Computed values

| Compound | Symmetry | Case | Method | Remark | Result | experimental value |
|---|---|---|---|---|---|---|
| MgTa2O6 | P42/mnm | -4.5% biaxial strain in the (001) plane, other dimensions held | GGA-PBEsol | - | directionally averaged hole effective mass (harmonic mean) 1.700 m0; E_strained − E_unstrained 67.11 meV per atom; direction-averaged in-plane stress σip (positive for tension) -23.31 GPa | - |
| AgMnAuAsTe4 | I-4 | - | r²SCAN | - | mass per unit volume 6.239 g cm⁻³; average nearest-neighbor distance ⟨dNN⟩ 2.712 angstrom; a 6.358 angstrom; unit cell dimension c 12.45 angstrom; ⟨d⟩ from the Au site to its 4 NNs 2.720 angstrom | - |
| Ru3CoCu6Al2 | Cm | - | GGA-PBEsol | - | N(E) within ~0.4 eV of EF 0.701 states/eV per atom; spin polarisation near the Fermi level -21.19 %; largest single-site spin moment (m_max) 1.581 μ_B | - |
| D022-ordered CrNi3 | - | - | HSE | - | magnetic moment per atom 0.52 Bohr magnetons per atom | - |
| PbZn4S3Se2 | Imm2 | - | PET-OMat-S (machine-learned potential) | - | cell volume per atom 24.1 Å³ per atom | - |
| SrAu2 | P6/mmm | - | PET-OMat-S (machine-learned potential) | - | incompressibility 46 GPa | - |
| silver gallium telluride (AgGaTe2) | I-42d | - | MACE-MPA-0 (machine-learned potential) | - | cell volume per atom 31.8 Å³ per atom | volume = 29.51 Å³/atom (diffraction) |
| UGa3 | Pm-3m | - | r²SCAN+SOC | - | magnetic moment per atom 0.00 Bohr magnetons per atom | - |
| ZrHf2S | Cmcm | - | vdW-DF-cx | - | ΔEf -0.94 eV per atom | - |
| Cs2PbZn2S4 | C2/m | +1.6% biaxial strain in the (001) plane, other dimensions held | revPBE0 | - | calculated Eg 3.07 eV | - |
| PbSnS2 | Amm2 | - | HSE | - | calculated Eg 1.03 eV | PbSnS2 (Pnma): optical gap = 1.05 eV |
| β-PbO | Pbcm | +0.8% uniaxial strain along [001] | MGGAC | - | calculated Eg (direct) 3.016 eV | unstrained PbO (P4/nmm): smallest direct gap = 2.84 eV (300 K, optical absorption) |
| C32H34N2O2S2 | P-1 | - | HSE06+D3(BJ) | doubtful: it includes the strain energy of another functional's geometry | ΔEf -0.13 eV per atom | - |
| GaSnO3 | P-31m | - | GGA-PBEsol | - | elastic tensor component C13 55.81 GPa; elastic tensor component C33 141.1 GPa; elastic tensor component C44 20.40 GPa; Poisson's ratio (Hill) 0.335; aggregate compressional wave velocity VP 5.318 km/s; transverse acoustic velocity vT in polycrystalline form 2.649 km/s | - |
| AgSnTlS3 | Cmcm | -0.8% biaxial strain in the (001) plane | HSE | doubtful | extinction coefficient κ (λ = 589 nm) 0.373 | - |
| Al8P5As3 | Amm2 | Amm2 order with 38% unlike pairs | MACE-MPA-0 (machine-learned potential) | - | cell volume per atom 21.6 Å³ per atom | - |
| C6H14N2 | P21/c | +2.25% biaxial strain in the (001) plane, other dimensions held | r²SCAN+D3(BJ) | doubtful | directionally averaged hole effective mass (harmonic mean) 2.378 m0 | - |
| W2MoS2Se2Te2 | P3m1 | - | DFT-LDA | doubtful: the gap is so narrow that the bands may be crossed or inverted | calculated Eg (direct) 0.432 eV | - |
| Mn2Ti2CSi2 | I4/mmm | - | GGA-PBEsol | - | ΔEf -0.61 eV per atom | - |
| Ag5Li3 | P4/mmm | +0.5% biaxial strain in the (110) plane | optB88-vdW | - | calculated Eg 0.00 eV | - |
| Mg4Sn3 | Immm | at 0.5 GPa | HISS | - | cell volume per atom 23.1 Å³ per atom | - |
| BaCaBiBr | R-3m | -4.5% uniaxial strain along [1-100], other dimensions held | LDA (VWN) | - | calculated Eg (direct) 1.737 eV | - |
| ZnAl2SnN4 | Pm | +2% biaxial strain in the (001) plane | HSE06@PBE | - | calculated Eg 2.07 eV | - |
| rock-salt MgS | Fm-3m | - | vdW-DF3-opt2 | - | ΔEf -1.63 eV per atom | formation enthalpy = -345 kJ/mol, or -1.79 eV/atom (298 K, thermochemical tables) |
| C4H6N4O3Se2 | P-1 | at 1 GPa | HSE06+D3 | - | calculated Eg 4.22 eV | - |
| InAlAs2 | P3m1 | - | r²SCAN | - | ΔEf -0.48 eV per atom | - |
| BaYTi2O6 | P4/mmm | - | MACE-MPA-0 (machine-learned potential) | - | ΔEf -3.23 eV per atom | - |
| Ga3Al5P7As | R3m | - | r²SCAN | - | cell volume per atom 20.7 Å³ per atom | - |
| C10H12N2O4 | P-1 | - | HSE06+D3 | - | calculated Eg 5.33 eV | - |
| Mn2HgGa | P4/mmm | - | DFT-LDA | doubtful: it includes the strain energy of another functional's geometry | ΔEf 0.07 eV per atom | - |
| GaAl2N2As | P3m1 | +1.5% biaxial strain in the (10-10) plane, other dimensions held | GGA-PBEsol | - | N(E) within ~0.4 eV of EF 0.154 states/eV per atom; E_strained − E_unstrained 5.607 meV per atom; direction-averaged in-plane stress σip (positive for tension) 4.273 GPa | - |
| CdCoF5 | Immm | spins alternating (001) planes | DFT-LDA | doubtful: it includes the strain energy of another functional's geometry | ΔE vs. the FM-initialized calculation -14.61 meV per Co atom | - |